We ran MACE-MPA-0 (machine-learned potential) on Ta2NbN3 in P-6m2 and found that its cell volume per atom is 10.9 Å3/atom.
We ran GGA-PBEsol on In2GaAlO6 in Cm (-2.4% biaxial strain in the (100) plane) and found that its cell volume per atom is 11.4 Å3/atom.
We ran r²SCAN on hexagonal LiCdC₁₂ in P6/mmm (remark: doubtful: it relaxed to a cell whose proportions differ from the given one's by over 8%) and found that its cell volume per atom is 12.2 Å3/atom.
We ran PBE+U on BaSrCoNiO5 in Pmmm (at 6 GPa) (remark: doubtful: the cell isn't fully relaxed) and found that its cell volume per atom is 12.5 Å3/atom.
When trigonal Pb₂ZnSeTe₂ in P3m1 (at p = 3 GPa) is calculated with r²SCAN, the cell volume per atom is 28.0 Å3/atom.
We ran rVV10 on cubic TiPtSi in F4̄3m and found that its cell volume per atom is 17.4 Å3/atom.
When WC-type niobium nitride is calculated with rev-vdW-DF2, the cell volume per atom is 10.9 Å3/atom. Measurements on NbN (P-6m2) find a volume of 10.44 Å³/atom (diffraction).
When monoclinic Mn₄GaAlP₄ in C2/m is calculated with GGA-PBE, the cell volume per atom is 13.2 Å3/atom.
We ran GFN1-xTB (tight binding) on trigonal ordered WS₁.₅Se₀.₅ in P3m1 (+1% (0001) biaxial strain) and found that its cell volume per atom is 17.7 Å3/atom.
We ran GGA-PBEsol on trigonal Pt₂Pd₃Ge₂Sn₃ in P3m1 and found that its cell volume per atom is 19.7 Å3/atom.
When Li2CdZnF6 in R3 is calculated with GGA-PBEsol, the cell volume per atom is 11.1 Å3/atom.
When tetragonal Ba₂PbSn₃O₉ in P4/mmm is calculated with r²SCAN, the cell volume per atom is 14.0 Å3/atom.
We ran GGA-PBE on HfN in P63/mmc and found that its cell volume per atom is 11.6 Å3/atom. In experiments on HfN (Fm-3m), the volume is 11.53 Å³/atom (diffraction).
When monoclinic ordered Zr₀.₂₅Ti₀.₇₅N in C2/m (uniaxially strained by -1.5% along [001]) is calculated with GFN1-xTB (tight binding), the cell volume per atom is 9.3 Å3/atom.
When HgZnAl6 in P4/mmm (+2.4% biaxial strain in the (110) plane) is calculated with r²SCAN, the cell volume per atom is 17.0 Å3/atom.
When InAl2BN4 in P3m1 is calculated with PET-MAD-S 1.6 (machine-learned potential), the cell volume per atom is 10.6 Å3/atom.
When tetragonal SrCaTi₂O₆ in I4̄2m (-1.5% (001) biaxial strain) is calculated with rigid-ion Morse (force field), the cell volume per atom is 11.5 Å3/atom.
We ran LDA on monoclinic YSc₂InN₄ in C2/m and found that its cell volume per atom is 12.1 Å3/atom.
We ran GGA-PBE on tetragonal Li₄NbO₄ in I4/m (uniaxially strained by +1.5% along [100]) and found that its cell volume per atom is 10.9 Å3/atom.
When tetragonal Zr₂Ag in I4/mmm (at p = 4.5 GPa) is calculated with PET-OMAD-S (machine-learned potential), the cell volume per atom is 19.6 Å3/atom. Measurements on Zr2Ag (I4/mmm) at ambient pressure find a volume of 21.08 Å³/atom (diffraction).
When tetragonal MnFePtPd in P4mm is calculated with r²SCAN (remark: not the ground state), the cell volume per atom is 14.6 Å3/atom.
When hexagonal tungsten mononitride (WN) in P6₃/mmc is calculated with PET-OMAD-S (machine-learned potential), the cell volume per atom is 10.0 Å3/atom. Experimentally, WN (P-6m2) has a volume of 10.23 Å³/atom (diffraction).
When orthorhombic DyMnIn in Pnma is calculated with GGA-PBE, the cell volume per atom is 23.0 Å3/atom.
We ran GGA-PBEsol on rhombohedral Mo₂Si₅C₇ in R3m (at p = 8 GPa) and found that its cell volume per atom is 10.6 Å3/atom.
When tetragonal ordered Sn₀.₁₂₅Ge₀.₁₂₅Si₀.₇₅ in P4̄2m is calculated with GFN1-xTB (tight binding), the cell volume per atom is 23.3 Å3/atom.
We ran MACE-MPA-0 (machine-learned potential) on trigonal Ga₂BAs₃ in P3m1 and found that its cell volume per atom is 20.5 Å3/atom.
We ran GGA-PBE on Zr3Ti2NiSb3 in P63/mcm and found that its cell volume per atom is 19.6 Å3/atom.
We ran PET-OMat-S (machine-learned potential) on orthorhombic IrNiGeSi in Pmc2₁ (uniaxially strained by +2.4% along [001]) and found that its cell volume per atom is 14.1 Å3/atom.
When tetragonal Ag₂MnSnS₄ in I4̄2m is calculated with GGA-PBEsol, the cell volume per atom is 22.5 Å3/atom.
We ran PBE+D3(BJ) on SnReSSe3 in P3m1 and found that its cell volume per atom is 21.6 Å3/atom.
We ran CHGNet 0.3.0 (machine-learned potential) on hexagonal RuIr in P6̄m2 (-2.4% (0001) biaxial strain) and found that its cell volume per atom is 14.0 Å3/atom.
When pyrargyrite Ag3SbS3 in R3c is calculated with GGA-PBEsol, the cell volume per atom is 21.3 Å3/atom. In the lab, Ag3SbS3 (R3c) shows a volume of 21.91 Å³/atom (diffraction).